Calculated properties

Within PBE, Pd4V2Si3 in Amm2 is found to have an E_f of -0.42 eV per atom. Within PET-MAD-S 1.6 (machine-learned potential), InLu3N4 in C2/c is found to have a B0 of 166 GPa. anatase-type stannic oxide (+1.2% biaxial strain in the (001) plane) was studied in r2SCAN (remark: without LO-TO splitting), where its highest phonon wavenumber at q = 0 (without LO–TO splitting) equals 717 cm-1. Measurements on unstrained SnO2 (rutile (cassiterite), P42/mnm) find a highest zone-centre phonon of 773 cm⁻¹ (Raman). CoNiO2 in R-3m was studied in LDA (remark: doubtful), where its electronic DOS in a window of about ±0.2 eV centered on the Fermi energy equals 0.538 states/eV per atom. Within PBE, a two-dimensional crystal of SnP2S6 (+2% biaxial strain in its plane) is found to have a total energy per atom referenced to zero strain of 3.758 meV atom⁻¹ and an average in-plane stress (tensile positive) of 0.895 N/m. TaHfSi2O8 in C2/m was studied in PBE+D3(BJ), where its crystallographic density Dx equals 6.057 g cm⁻³, its mean distance to the closest neighbouring atom equals 1.780 Å, its b lattice parameter equals 2.918 Å, its length of lattice vector c equals 6.963 Å, its β angle of the conventional unit cell equals 91.33 degrees and its average nearest-neighbor distance at the 6-coordinate Ta site equals 2.035 Å. Within PBE, barium aluminum tantalate (Ba2AlTaO6) in Fm-3m is found to have a B0 of 160 GPa. B1 scandium mononitride (+0.5% uniaxial strain along [001]) was studied in PW91, where its electronic DOS in a window of about ±0.2 eV centered on the Fermi energy equals 0.022 states/eV per atom.